DFT results

r2SCAN-L predicts that wurtzite cadmium selenide (space group P6_3mc) has a formation energy of -0.72 eV atom⁻¹. As measured, CdSe (P63mc) has a formation enthalpy of -143 kJ/mol, or -0.741 eV/atom (298 K, experimental value quoted from handbooks). PBEsol predicts that Tl2Hg3S4 (space group C2/c) has a cell length a of 11.514 Å, a b-axis length of 6.683 Å, a unit-cell parameter c of 12.973 Å and a β of 114.88 degrees. rev-vdW-DF2 predicts that calcium tungstate (space group I4_1/a) has an elastic modulus C33 of 128 GPa, an elastic modulus C44 of 32.1 GPa and an elastic modulus C66 of 38.8 GPa. Measurements on it find a C33 of 130.2 GPa (300 K, ultrasound velocities), a C44 of 34 GPa (single crystal, 293 K) and a C66 of 44.9 GPa (single crystal, 293 K). r2SCAN gives pyrite-type ruthenium diselenide an energy of cohesion of 4.31 eV atom⁻¹. As measured, RuSe2 (Pa-3) has a cohesive energy of 4.59 eV per atom (heats of formation). HSE06 predicts that hexagonal WC (space group P-6m2) has a θD of 680 K. In experiments on WC (P-6m2), the Debye temperature is 621 K (calorimetric, per gram-atom of alloy, low-temperature heat capacity). vdW-DF3-opt2 gives α-antimony tetroxide a volume per atom of 13.2 Å³/atom. In experiments on it, the volume is 12.81 Å³/atom (diffraction). r2SCAN+D3 gives cubic Laves phase GdPt2 a magnetic moment of 2.38 μ_B/atom. When it is measured, the net moment is 2.33 μB/atom (roughly, by magnetic measurements). r2SCAN+D3 gives 1T-tin diselenide a formation energy of -0.44 eV atom⁻¹. Measurements on it find a formation enthalpy of -120 kJ/mol (298 K, thermochemical tables). r2SCANh gives orthorhombic potassium sulfate an aggregate shear modulus of 18.7 GPa, a polycrystalline Young's modulus E of 47.5 GPa, an aggregate Poisson's ratio of 0.272, an elastic modulus C11 of 63.7 GPa, an elastic modulus C12 of 23.7 GPa and an elastic modulus C13 of 22.1 GPa. Measurements on K2SO4 (Pnma) find a shear modulus of 17.4 GPa, a Young's modulus of 44.1 GPa and a Poisson's ratio of 0.27. B3LYP gives FeBr2 (space group P-3m1) (remark: it relaxed far from the starting structure) a formation energy of -0.98 eV atom⁻¹. In the lab, it shows a formation enthalpy of -248.95 kJ/mol (298.15 K). MS2 gives SmAlO3 (space group Pnma) (remark: 4f levels left out) a calculated min. direct gap of 4.95 eV. r2SCANh predicts that CsCl-type cesium bromide has a formation energy of -2.05 eV atom⁻¹. Measurements on it find a formation enthalpy of -395 kJ/mol, or -2.05 eV/atom (298 K).